First-principles data

Mg2Al2Se5 [P-3m1], carriers: holes by HSE06 with spin-orbit coupling where it matters, at 300 K → density of states effective mass of holes calculated with the HSE06 hybrid functional 1.18 m0
Pt3Be2 [P-3m1] by r²SCAN → rigidity modulus 79 GPa, Young's modulus 211 GPa
orthorhombic Mg2OS [#59] by HSE → computed Eg^dir 4.37 eV
Cs2CaBr4 [I4/mmm] by HSE → computed bandgap energy 5.51 eV
monoclinic Mn2RhTe6 [#14] by r²SCAN → rigidity modulus 31 GPa, Young's modulus 76 GPa
orthorhombic NbNiB3 [#63] by GGA-PBEsol → formation energy from the elements -0.58 eV per atom
G-type La2Si2O7, (100) surface plane by r²SCAN (remark: perhaps lowered by a distortion) → surface energy σ 0.82 J m-2
orthorhombic RuB2, (110) surface plane, slab: large by the study of adsorption in HSE06 (starting from r2SCAN's structures) → HSE06 adsorption energy of H2O -0.58 eV, HSE06 adsorption energy of NH3 -1.32 eV, E_ads(H2O) − E_ads(NH3) (HSE06) 0.74 eV
Y2MgNi2 [P4/mbm], (301) surface, no spin by r²SCAN → surface energy σ 1.24 J m-2
orthorhombic NiCr2O4 [#74] by r2SCAN+U → compression modulus 192 GPa [expt.: NiCr2O4 (I41/amd): bulk modulus = 183 GPa (powder, 300 K, synchrotron XRD in helium-loaded diamond-anvil cell)]
triclinic Li3Ni4SbO8 [#2], (1-12) surface plane, slab: large by the study of adsorption in HSE06 (starting from r2SCAN's structures) → hybrid-DFT (HSE06) adsorption energy for *H 0.82 eV
monoclinic Li2C2O4 [#14] by r²SCAN → compression modulus 30 GPa